Relaxed structures from a DFT study of Ge (Fd-3m) with Cd on 1.56% of the Ge sites (6.8×10²⁰ cm⁻³); periodic array of neutral dopants, at the undoped r2SCAN lattice

They can include metastable forms, forms that only their symmetry keeps from distorting, and reference structures, such as a clean host or a free molecule. Many lattices were held, and may come from another functional.

A doped cell (1 Cd and 63 Ge atoms), relaxed in r2SCAN on the undoped crystal's lattice:
64
Lattice="11.353 0 0 0 11.353 0 0 0 11.353" pbc="T T T"
Ge 0.722 0.692 0.722
Ge 6.374 0.727 0.722
Ge 3.546 3.544 0.706
Ge 9.207 3.56 0.722
Ge 0.706 6.384 0.706
Ge 6.39 6.388 0.706
Ge 3.55 9.228 0.706
Ge 9.242 9.212 0.722
Ge 4.954 2.131 2.142
Ge 10.64 2.125 2.12
Ge 2.127 4.965 2.127
Ge 7.803 4.98 2.142
Ge 4.969 7.807 2.127
Ge 10.645 7.792 2.142
Ge 2.142 10.641 2.142
Ge 7.809 10.647 2.12
Ge 3.548 0.71 3.548
Ge 9.224 0.71 3.548
Ge 0.706 3.544 3.546
Ge 6.39 3.544 3.55
Ge 3.548 6.386 3.548
Ge 9.224 6.386 3.548
Ge 0.706 9.228 3.55
Ge 6.39 9.228 3.546
Ge 2.142 2.131 4.954
Ge 7.809 2.125 4.976
Ge 4.969 4.965 4.969
Ge 10.645 4.98 4.954
Ge 2.127 7.807 4.969
Ge 7.803 7.792 4.954
Ge 4.954 10.641 4.954
Ge 10.64 10.647 4.976
Ge 0.722 0.727 6.374
Ge 6.374 0.692 6.374
Ge 3.55 3.544 6.39
Ge 9.242 3.56 6.374
Ge 0.706 6.388 6.39
Ge 6.39 6.384 6.39
Ge 3.546 9.228 6.39
Ge 9.207 9.212 6.374
Ge 4.976 2.125 7.809
Ge 10.692 2.177 7.757
Ge 2.142 4.98 7.803
Ge 7.809 4.958 7.809
Ge 4.954 7.792 7.803
Ge 10.64 7.814 7.809
Ge 2.12 10.647 7.809
Ge 7.757 10.595 7.757
Ge 3.548 0.71 9.224
Cd 9.224 0.71 9.224
Ge 0.722 3.56 9.207
Ge 6.374 3.56 9.242
Ge 3.548 6.386 9.224
Ge 9.224 6.386 9.224
Ge 0.722 9.212 9.242
Ge 6.374 9.212 9.207
Ge 2.12 2.125 10.64
Ge 4.954 4.98 10.645
Ge 10.64 4.958 10.64
Ge 2.142 7.792 10.645
Ge 7.809 7.814 10.64
Ge 4.976 10.647 10.64
Ge 7.757 2.177 10.692
Ge 10.692 10.595 10.692
